DFT results

Q: What does GGA-PBEsol give for ordered Cd0.5Zn0.5S0.75Se0.25 (space group P3m1, No. 156)?
A: The calculated bandgap is 1.11 eV.

Task: estimate the HSE06@PBE result for BiNbC2 (space group P6_3mc, No. 186) (P = 1 GPa).
Answer: calculated bandgap 0.75 eV

Experimentally, HfO2 (monoclinic, P21/c) has a band gap of 5.7 eV.
Task: estimate the HSE06@PBE result for ferroelectric orthorhombic hafnium oxide.
Answer: calculated bandgap 6.23 eV

Q: What does HSE give for double perovskite cesium sodium scandium chloride (space group Fm-3m, No. 225)?
A: The calculated bandgap is 5.64 eV.

Q: What does WC give for ordered In0.5Sc0.25Al0.25N (space group Cm, No. 8)?
A: The calculated bandgap is 1.32 eV.

Q: What does HSE06@PBE give for BaSrZr2O6 (space group P4/mmm) (P4/mmm order with 67% unlike pairs) (remark: doubtful: the cells may differ in a second way, such as a distortion that only some of them made, so their differences needn't come from the stated change)?
A: The calculated bandgap is 5.05 eV.

Q: What does GW (G0W0 from PBEsol) give for InAl3N4 (space group P-6m2)?
A: The calculated bandgap is 3.22 eV.

Q: What does B3LYP give for ordered HgS0.25Se0.25Te0.5 (space group P3m1, No. 156) (remark: doubtful: the k-mesh, or the interpolation on it, may be too coarse)?
A: The calculated bandgap is 0.43 eV.

In the lab, GeS (Pnma) shows a band gap of 1.59 eV (single crystal, room-temperature absorption).
Task: estimate the PBE0 result for α-germanium monosulfide.
Answer: calculated bandgap 2.70 eV

Task: estimate the DFT-LDA result for Na2WO4 (sodium tungstate) (space group Fd-3m, No. 227) (uniaxial ε_[111] = -4.5%, ε_⊥ = 0).
Answer: calculated bandgap 5.04 eV

Q: What does HSE give for LaSc2S4I (space group P4/mmm, No. 123) (constrained to the LaSc2S4Br lattice)?
A: The calculated bandgap is 1.50 eV.

In experiments on TiCu3O4 (phase not stated) at ambient pressure, the optical gap is 2.15 eV ((Ahν)^1/2 plot, UV-Vis DRS Tauc plot).
Q: What does HSE give for TiCu3O4 (space group P2/m, No. 10) (P = 4.5 GPa)?
A: The calculated bandgap is 1.96 eV.

In the lab, NaBr (Fm-3m) shows a band gap of 7.5 eV (NaCl structure, approximate value).
Q: What does GW (G0W0 from LDA) give for rocksalt sodium bromide?
A: The calculated bandgap is 6.48 eV.

Q: What does RPBE+D3 give for BeCe2As2Te (space group P-6m2, No. 187)?
A: The calculated bandgap is 0.00 eV.

Q: What does SCAN give for K2Te (space group Fm-3m) (+3.6% shear strain between [001] and [110])?
A: The calculated bandgap is 2.52 eV.

Q: What does GGA-PBEsol give for ordered Mg0.625Zn0.375O (space group R3m, No. 160) (-1.5% equibiaxial strain in (0001))?
A: The calculated bandgap is 2.44 eV.

In the lab, unstrained SiC (3C, F-43m) shows a band gap of 2.36 eV (approximate).
Task: estimate the GW (G0W0 from LDA) result for 3C-silicon carbide (space group F-43m, No. 216) (+2% equibiaxial strain in (111)).
Answer: calculated bandgap 2.12 eV

Task: estimate the HSE result for Sc2YN3 (space group Immm, No. 71).
Answer: calculated bandgap 0.97 eV

Task: estimate the HSE result for ordered Hf0.25Zr0.5Ti0.25O2 (space group C222, No. 21).
Answer: calculated bandgap 4.63 eV

When SnS2 (P-3m1) is measured, the band gap is 2.22 eV (CdI2 type, single crystal, 300 K, indirect, allowed transitions, optical absorption).
Task: estimate the HSE06@PBE result for 2H-SnS2 (space group P-3m1).
Answer: calculated bandgap 2.06 eV

Q: What does HSE06@PBE give for ordered Ge0.5Si0.5O2 (space group C2/m, No. 12) (P = 3 GPa)?
A: The calculated bandgap is 5.11 eV.

Q: What does GW (G0W0 from PBE) give for ordered RbTa0.5Nb0.5O3 (space group Pmm2, No. 25)?
A: The calculated bandgap is 3.67 eV.

Task: estimate the r²SCAN result for TaPtSi (space group F-43m, No. 216) (P = 16 GPa).
Answer: calculated bandgap 0.00 eV

Q: What does GGA-PBEsol give for PtPdNi2Ge4 (space group Pm) (+1% biaxial strain in the (001) plane)?
A: The calculated bandgap is 0.00 eV.